Calculated properties

rev-vdW-DF2//r2SCAN+rVV10 run on HI on H-terminated Si(111), all top-layer Si dangling bonds capped by H, coverage 0.87 per nm², intact (remark: not checked against measurements) finished: electronic adsorption energy ΔE_ads, exothermic negative = -0.15 eV
HSE06 on r2SCAN geometries run on a-InGaZnO4 (cooling rate 3 K/ps), Zn atom (bonded to 3 O; to 4 O without the defect; 1.73 Å from the defect) at an O vacancy (charge 0; the missing O was bonded to 1 In, 1 Ga and 2 Zn; nearest metals Ga at 1.7 Å, Zn at 1.7 Å, In at 2.6 Å, Zn at 2.8 Å and Ga at 3.7 Å) (remark: such values missed their lab check; a learned potential made the glass) finished: electric quadrupole interaction constant C_Q(⁶⁷Zn) = 17.9 MHz
LAK on r2SCAN geometries run on In-Ga-O in the amorphous phase (In:Ga at. ratio 3:1), Ga atom (neighbours O at 1.80, 1.83 and 1.85 Å; H at 1.69 Å; nearest metal Ga at 3.11 Å; 1.69 Å from the defect) at an O vacancy holding one H (charge +1; as H on metal; the missing O was bonded to 2 In and 2 Ga; nearest metals Ga at 2.0 Å, In at 2.1 Å, Ga at 2.3 Å, In at 2.7 Å and Ga at 3.3 Å) (remark: such values missed their lab check; a learned potential made the glass; the sign means little, as η is near 1) finished: nuclear quadrupole coupling constant C_Q of ⁷¹Ga = -18.2 MHz, quadrupolar asymmetry parameter ηQ = 0.92
PBEsol + non-self-consistent spin-orbit coupling on rescaled r2SCAN geometries run on AlPt in #198, freestanding 0.34 nm thick membrane with (110) surface orientation, made, 6 atomic layers, both faces Al-terminated and cut 0.65 Å above the next Al/Pt layer finished: DOS at EF = 0.580 states/(eV atom)
rev-vdW-DF2//r2SCAN+rVV10 run on rearranged F-containing amorphous Al2O3 after adsorption of 5.4 HF/nm², removal of one surface atom as H2O(g), 1.11 nm² cell (remark: not checked against measurements; a rebuilt layer, which a real surface needn't reach; an upper bound; one patch of a glass that a learned potential made) finished: minimum removal energy over the sites sampled, any ligands coming from the surface = 0.94 eV
PBEsol on HSE06 geometries run on monoclinic HfO2 in #14, substitutional Cu impurity at the Hf site, charge 0, spin 1/2, about C1 symmetry, nucleus: Hf with 7 O at 2.04 to 2.24 Å, 2.09 Å from the atom with the most spin (remark: hardly checked against measurements for such a metal; a lower, rearranged state exists; the isotropic part lacks core polarization) finished: isotropic hyperfine coupling constant of ¹⁷⁷Hf = -15.6 MHz, dipolar ¹⁷⁷Hf hyperfine coupling constant T (A∥ = a_iso + 2T) = -0.46 MHz
r2SCAN-D4//ωB97X-D3(BJ) run on the gas-phase dissociative electron attachment e⁻ + FeF → Fe + F⁻ (remark: not checked against measurements; a ground state's spin is unsure) finished: 0 K thermochemical limit for the reaction = 1.77 eV
RPBE//rev-vdW-DF2 run on the reaction SiBr3CH3* → SiBr3* + CH3* on W(110) (remark: the path may rise further; only an estimate, as no saddle converged; further bonds break past the saddle; the top lies below the separated reactants or products) finished: saddle-point energy with respect to the gaseous reactant = 0.36 eV
r2SCAN meta-GGA run on O vacancy with 2 added H atoms near the amorphous HfO2/amorphous In2O3 interface, 0.0 Å into the amorphous HfO2 from interface 1 (remark: one site in one model; a lower structure may be missing; the passivant doesn't stay bonded at the defect; a nearby site is lower; a lower state of another sort isn't counted; its depth differs with its charge; not checked against measurements) finished: total energy gain from adding 2 free H atoms, with the Fermi level at the top of the valence band of amorphous In2O3 = 8.86 eV, total energy gain from adding 2 free H atoms, with the Fermi level in the middle of the gap of amorphous In2O3 = 7.73 eV, Eb relative to 2 free H atoms (positive if bound), EF at the CBM of a-In2O3 = 6.61 eV
TASK run on O vacancy with added H near the interface of amorphous Al2O3 on β-Ga2O3(-201), 1.1 Å into the β-Ga2O3 from interface 1 (remark: one site in one model; the passivant doesn't stay bonded at the defect; its depth differs with its charge; the same calculation in HSE06 missed its lab check) finished: (+3/+1) charge transition level above the VBM of β-Ga2O3 = 1.35 eV
GGA-PBEsol run on hcp Co, substitutional Si dopant (remark: the same calculation in RPBE missed its lab check) finished: defect relaxation volume = -0.6 Å3, biaxial strain coefficient of the formation energy, (001) plane, tensile strain positive = 17 meV/%, strain coefficient of the formation energy for uniaxial stress along [100], tension positive = 5 meV/%
r2SCAN+SOC run on alpha-CaGe2, r2SCAN structure finished: average Fermi velocity = 5.10 ×10⁵ m/s
RPBE run on Pd4 cluster on Cu(100), lowest form found, unreacted with the surface (remark: the same calculation in r2SCAN+rVV10 missed its lab check; a larger cell may hold a lower, longer shape) finished: cluster binding energy per atom vs. separated adatoms on the surface (positive = bound) = 0.15 eV, binding energy of one atom to the rest of the adsorbed cluster, relative to an isolated adatom (positive if bound) = 0.21 eV, average energy per atom needed to remove all atoms of the cluster from the surface to vacuum as free atoms = 3.02 eV, splitting energy into 2-atom + 2-atom adsorbed clusters = 0.28 eV
r2SCAN-D4//ωB97X-D3(BJ) run on product complex of the gas-phase reaction Hf(N(CH3)2)3Cp + Si(NH2)4 → Hf(NHSi(NH2)3)(N(CH3)2)2Cp + HN(CH3)2, singlet; second reactant: a molecular model of an amino group; surface modeled: silicon nitride (remark: not checked against measurements) finished: enthalpy minus the summed enthalpies of the isolated reactants, all at 298 K = -53.2 kJ mol⁻¹
r2SCAN meta-GGA run on wurtzite GaN, substitutional Nb impurity at the Ga site, net spin 0 μB at charge +2 and 1 μB at charge +1 (remark: such energies were too low in their lab check) finished: optical ionization energy (vertical) for electron detrapping from charge +1 = 1.07 eV, classical (Franck-Condon) emission energy for radiative hole capture at charge +1 = 1.29 eV
scalar-relativistic r2SCAN run on isolated system of one neutral helium atom and one neutral boron atom, lowest electronic state found, spin-unrestricted finished: number of spin-up minus spin-down electrons with the atoms 1.2 Å apart = 1, number of spin-up minus spin-down electrons with the atoms 1.3 Å apart = 1, number of spin-up minus spin-down electrons with the atoms 1.4 Å apart = 1, number of spin-up minus spin-down electrons with the atoms 1.5 Å apart = 1, number of spin-up minus spin-down electrons with the atoms 1.6 Å apart = 1, number of spin-up minus spin-down electrons with the atoms 1.8 Å apart = 1
r2SCAN+rVV10 run on free-standing puckered SnSe ML with S at one Se site (remark: such values missed their lab check) finished: (2-/0) defect level above the top of the valence band = 1.68 eV, (2-/0) defect level below the bottom of the conduction band = -0.29 eV, (0/-2) charge transition level relative to the vacuum level = -2.98 eV
rev-vdW-DF2//r2SCAN+rVV10 run on β-ZrF4(100) slab, reaction Zr(CH3)3* + F* → Zr vacancy + ZrF(CH3)3(g) at a top Zr atom (originally bonded to 6 F), 1.54 nm² cell (remark: not checked against measurements) finished: energy cost of releasing the etch product from the surface into the gas phase = 1.88 eV
r2SCAN+rVV10 run on 3R-MoS2, substitutional Ga impurity at the Mo site (remark: the spin is unsure) finished: N_unpaired (q = 0) = 3, N_unpaired (q = -1) = 2, N_unpaired (q = -2) = 1, N_unpaired (q = -3) = 0.0, Ga site-projected magnetic moment inside the PAW augmentation sphere, defect charge 0 = 0.04 Bohr magnetons, Ga site-projected magnetic moment inside the PAW augmentation sphere, defect charge -1 = 0.03 Bohr magnetons
r2SCAN+rVV10 run on rock salt GaN with Sb on 4.17% of the cation sites, stress-free, one quasi-random Ga46Sb2N48 cell (remark: an electronic state is unsure) finished: Ga effective coordination number = 5.9, mean bond length at Ga sites = 2.118 Å, Sb effective coordination number = 6.0, mean bond length at Sb sites = 2.225 Å, N effective coordination number = 5.9, mean bond length at N sites = 2.122 Å
rev-vdW-DF2//r2SCAN+rVV10 run on Cu native-oxide surrogate, Cu2O(100) with 5.6 bridging OH per square nanometer, H2O adsorbed on a full inhibitor layer of bis(dimethylamino)dimethylsilane (bound by SiMe2(NMe2)2 + H* → SiC4H12N* + C2H7N; 1.4 per nm²), 1.43 nm² cell (remark: r2SCAN+rVV10 missed its lab check on layers' densities and losses) finished: molecular adsorption energy (negative if bound) = -0.55 eV
r2SCAN meta-GGA run on amorphous oxide with a metal composition of In:Ga:Zn = 2:2:1, O atom (bonded to 1 In and 2 Ga at 1.84 to 2.12 Å) (the higher in coupling of 2 such), defect-free, quenched sample 4 (remark: such values missed their lab check; a learned potential made the glass) finished: C_Q(¹⁷O) = 6.08 MHz, quadrupolar asymmetry parameter ηQ = 0.01
r2SCAN meta-GGA run on copper at the coincidence-lattice interface of molybdenum (110) with the nitrogen-terminated (111) face of TiN, one solute atom per 0.98 nm², matched at 14:13 surface cells, rotated by 0.8°, TiN strained by 0.2% and -2.7% (remark: not checked against measurements; an idealized interface, with no sites tried inside the TiN; the fracture surfaces are metastable) finished: ΔE_seg (free surface) for a solute moving from a bulk Mo substitutional site onto the TiN fracture surface, negative if bound = -1.30 eV
rev-vdW-DF2 run on SiH3 adsorbed on bare TiN(100), coverage 0.86 per nm², intact (remark: the same calculation in r2SCAN+rVV10 missed its lab check; the program warned about an electronic state) finished: electronic adsorption energy ΔE_ads, exothermic negative = -2.03 eV
GGA-PBEsol run on LuAl2 in #227, Lu interstitial (remark: not checked against measurements; its lowest form is Lu on Al's site plus Al interstitial) finished: effective energy of formation of the defect at 300 °C, stoichiometric crystal = 4.59 eV, E_bind for Lu on Al's site and Al interstitial (positive means attraction) = 0.73 eV
rev-vdW-DF2 run on solid Mg(thd)2(en), molecular crystal, space group P-1, 4 formula units per primitive cell, an ordered model of a disordered crystal finished: density ρ = 1.096 g cm⁻³
r2SCAN meta-GGA run on LiCaSi2 in Pnma, axes b < a < c finished: a = 7.952 Å, cell parameter along the b axis = 3.802 Å, c lattice constant = 10.635 Å [lab value: a = 7.98, b = 3.8, c = 10.69 Å (diffraction, on the paper's own axes)]
RPBE//rev-vdW-DF2 run on Mo(PF2)2(PF3)2* fragmentation step giving Mo(PF2)2(PF3)* + PF3* on an Mo(110) slab (remark: this method puts whole depositions too far uphill; a ligand is bound by another atom than usual) finished: reaction energy at infinite separation of the adsorbed species = -0.32 eV
r2SCAN on r2SCAN+rVV10 geometries run on bare NiAl(110), surface Al atom (bonded to 6 Ni and 2 Al, and to N of the adsorbate; 0.2 Å above the adsorbate-free surface's top heavy atom) beside intact adsorbed aniline, coverage 1.08 per nm² finished: Al Bader charge (ground state) = 1.72 e, net Bader charge of the core-ionized aluminum atom, core-hole charge included = 0.26 e
r2SCAN+rVV10 on rescaled rev-vdW-DF2 geometries run on outward diffusion of H at the ferromagnetic Ni(111) surface, 2.1 H atoms/nm², from its most stable site 2.15 to 4.3 Å deep to that up to 2.15 Å deep finished: overall activation energy (no ZPE) = 0.52 eV
rev-vdW-DF2 run on bare Ru(0001), ordered monolayer of the phosphonic acid C8H19O3P (R-PO(OH)2 → RPO3* + H2, R = octyl), 4.54 molecules per nm², 2 per cell finished: N_gauche in the tails = 0 per cell, mean molecule–substrate bond count = 3 per molecule, average O–Ru bond length (molecule–surface) = 2.04 Å
r2SCAN+rVV10 run on α-quartz SiO2(0001) with 9.7 F per nm², etch step (*O)2SiF2 + COF2(g) → (*O)SiF3 + *OCOF (COF2 breaking the Si-O back bond), 1.44 nm² cell (remark: not checked against measurements) finished: E_ads = E(surface + reactant) − E(surface) − E(reactant) = -0.30 eV, product energy minus the sum of the isolated reactant energies = 0.45 eV, reaction energy at the most favourable site found (product relative to separated reactants) = 0.29 eV